compound, space group, experiment, theory, remark, result
tetragonal Cs2TeCl4Br2, No. 139, -, PET-OMat-S (machine-learned potential), -, G_H 4.80 GPa; polycrystalline Young's modulus (Hill) 11.95 GPa; C11 13.94 GPa; C12 4.44 GPa; C13 5.25 GPa; C33 12.64 GPa
WC-type ZrSe, P-6m2, -, PET-OMAD-S (machine-learned potential), -, G_H 77.97 GPa; polycrystalline Young's modulus (Hill) 192.4 GPa; C11 182.8 GPa; C12 65.16 GPa; C13 91.68 GPa; C33 241.6 GPa
GaAl3As4, Cm, -, DFT (r2SCAN), -, G_H 44.32 GPa; polycrystalline Young's modulus (Hill) 111.1 GPa; Poisson's ratio (Voigt–Reuss–Hill average) 0.253; calculated Vickers hardness (empirical relation) 6.693 GPa; longitudinal sound speed in the polycrystalline material 5.729 km s⁻¹
Sc2SSe2, R-3m, -, PET-OMAD-S+D3(BJ) (machine-learned potential), -, G_H 33.46 GPa; polycrystalline Young's modulus (Hill) 81.94 GPa; C11 115.3 GPa; C12 24.44 GPa; C13 22.39 GPa; C33 82.60 GPa
orthorhombic IrSbTe, No. 29, -, DFT-PBEsol, -, G_H 84.19 GPa; polycrystalline Young's modulus (Hill) 210.2 GPa; Poisson's ratio (Voigt–Reuss–Hill average) 0.248; longitudinal sound speed in the polycrystalline material 4.743 km s⁻¹; isotropic aggregate V_S 2.745 km s⁻¹
orthorhombic indium(II) sulfide, No. 58, -, DFT (r2SCAN), -, G_H 19.86 GPa; polycrystalline Young's modulus (Hill) 48.45 GPa; Poisson's ratio (Voigt–Reuss–Hill average) 0.220; longitudinal sound speed in the polycrystalline material 3.356 km s⁻¹; isotropic aggregate V_S 2.012 km s⁻¹; θ_D^el 227.1 K
cubic lithium hydride, No. 225, "shear modulus = 35.9 GPa (polycrystal, 298 K, 6Li isotope, ultrasound), Young's modulus = 77.6 GPa (polycrystal, 298 K, 7Li isotope, ultrasound), C11 = 63.6 GPa (single crystal, ultrasonic sound velocity), C12 = 15 GPa (single crystal, 298 K, natural Li isotopes, adiabatic), C44 = 46.2 GPa (NaCl type, single crystal, 298 K, 7Li isotope, ultrasonic), Poisson's ratio = 0.106 (isotropic average of measured elastic constants)", DFT-PBEsol, -, G_H 44.69 GPa; polycrystalline Young's modulus (Hill) 95.63 GPa; C11 90.20 GPa; C12 10.50 GPa; C44 48.24 GPa; Poisson's ratio (Voigt–Reuss–Hill average) 0.070
tetragonal SrRhAl6, No. 123, -, PET-MAD-S 1.6 (machine-learned potential), -, G_H 48.32 GPa; polycrystalline Young's modulus (Hill) 119.7 GPa; C11 146.8 GPa; C12 30.59 GPa; C13 51.25 GPa; C33 126.5 GPa
orthorhombic ordered Ga1.5Al0.5NP, No. 38, -, PET-OMAD-S (machine-learned potential), -, G_H 62.15 GPa; polycrystalline Young's modulus (Hill) 158.3 GPa; Poisson's ratio (Voigt–Reuss–Hill average) 0.273; calculated Vickers hardness (empirical relation) 9.385 GPa; longitudinal sound speed in the polycrystalline material 6.689 km s⁻¹; isotropic aggregate V_S 3.736 km s⁻¹
W2TiAl, P42/mmc, -, PET-OMAD-S (machine-learned potential), -, G_H 89.22 GPa; polycrystalline Young's modulus (Hill) 232.1 GPa; C11 366.0 GPa; C12 110.1 GPa; C13 115.8 GPa; C33 332.6 GPa
Ag2ZnGa, I-4m2, -, MACE-MPA-0 (machine-learned potential), -, G_H 13.31 GPa; polycrystalline Young's modulus (Hill) 37.49 GPa; C11 82.18 GPa; C12 71.97 GPa; C13 54.61 GPa; C33 91.98 GPa
tetragonal RbK2TeH, No. 123, -, MACE-MPA-0 (machine-learned potential), -, G_H 12.82 GPa; polycrystalline Young's modulus (Hill) 31.06 GPa; C11 40.57 GPa; C12 9.62 GPa; C13 5.20 GPa; C33 40.51 GPa
Sn3Si2, I41/amd, -, MACE-MPA-0 (machine-learned potential), -, G_H 17.42 GPa; polycrystalline Young's modulus (Hill) 47.27 GPa; C11 72.63 GPa; C12 37.14 GPa; C13 48.95 GPa; C33 84.77 GPa
tetragonal Ti2PdSi2, No. 127, -, PET-OMat-S (machine-learned potential), -, G_H 93.94 GPa; polycrystalline Young's modulus (Hill) 233.6 GPa; C11 278.2 GPa; C12 97.20 GPa; C13 103.4 GPa; C33 210.1 GPa
monoclinic In6TeS5, No. 8, -, rVV10, -, G_H 12.83 GPa; polycrystalline Young's modulus (Hill) 33.29 GPa; largest normal-mode wavenumber at the simulation cell's Brillouin-zone center 279.1 cm-1; ΔE_mix vs. R-3m InTe and R-3m InS 11.63 meV atom⁻¹; Poisson's ratio (Voigt–Reuss–Hill average) 0.297
Y3S2, R-3m, -, PET-OMat-S (machine-learned potential), -, G_H 38.82 GPa; polycrystalline Young's modulus (Hill) 98.35 GPa; C11 125.1 GPa; C12 30.11 GPa; C13 50.33 GPa; C33 122.2 GPa
rhombohedral Ga3Al4As7, No. 160, -, PET-MAD-S 1.6+D3(BJ) (machine-learned potential), -, G_H 40.34 GPa; polycrystalline Young's modulus (Hill) 101.3 GPa; C11 131.4 GPa; C12 42.38 GPa; C13 33.57 GPa; C33 140.2 GPa
monoclinic Cu2CrInO4, No. 12, -, PET-OMat-S (machine-learned potential), not the ground state, G_H 35.85 GPa; polycrystalline Young's modulus (Hill) 98.71 GPa; largest normal-mode wavenumber at the simulation cell's Brillouin-zone center 691.9 cm-1; Poisson's ratio (Voigt–Reuss–Hill average) 0.377; longitudinal sound speed in the polycrystalline material 5.596 km s⁻¹; isotropic aggregate V_S 2.490 km s⁻¹
trigonal Al3PAsSb, No. 156, -, PET-OMat-S (machine-learned potential), -, G_H 34.45 GPa; polycrystalline Young's modulus (Hill) 87.21 GPa; C11 110.3 GPa; C12 36.64 GPa; C13 34.72 GPa; C33 126.0 GPa
monoclinic RbAlS2, No. 15, -, PET-MAD-S 1.6 (machine-learned potential), -, G_H 9.46 GPa; polycrystalline Young's modulus (Hill) 24.11 GPa; Poisson's ratio (Voigt–Reuss–Hill average) 0.274; longitudinal sound speed in the polycrystalline material 3.447 km s⁻¹; isotropic aggregate V_S 1.922 km s⁻¹; θ_D^el 208.3 K
hexagonal VTiGe, No. 189, -, MACE-MPA-0 (machine-learned potential), -, G_H 68.96 GPa; polycrystalline Young's modulus (Hill) 180.3 GPa; C11 232.3 GPa; C12 122.0 GPa; C13 116.9 GPa; C33 226.3 GPa
Y6PdPtAg4, I4/mmm, -, MACE-MPA-0 (machine-learned potential), -, G_H 30.12 GPa; polycrystalline Young's modulus (Hill) 79.03 GPa; largest normal-mode wavenumber at the simulation cell's Brillouin-zone center 139.3 cm-1; ΔE_mix vs. P4/mmm Y3PdAg2 and P4/mmm Y3PtAg2 -2.247 meV atom⁻¹; Poisson's ratio (Voigt–Reuss–Hill average) 0.312; longitudinal sound speed in the polycrystalline material 3.836 km s⁻¹
Sr2La2NaLiS2Se4, Amm2, -, PET-OMat-S (machine-learned potential), -, G_H 11.54 GPa; polycrystalline Young's modulus (Hill) 31.51 GPa; largest normal-mode wavenumber at the simulation cell's Brillouin-zone center 397.6 cm-1; Poisson's ratio (Voigt–Reuss–Hill average) 0.365; longitudinal sound speed in the polycrystalline material 3.513 km s⁻¹; isotropic aggregate V_S 1.619 km s⁻¹
orthorhombic ordered Ba0.5Sr0.5CaSn, No. 31, -, DFT-PBEsol, -, G_H 19.68 GPa; polycrystalline Young's modulus (Hill) 48.72 GPa; largest normal-mode wavenumber at the simulation cell's Brillouin-zone center 178.9 cm-1; ΔE_mix vs. Pnma BaCaSn and Pnma SrCaSn 2.631 meV atom⁻¹; Poisson's ratio (Voigt–Reuss–Hill average) 0.238; longitudinal sound speed in the polycrystalline material 3.663 km s⁻¹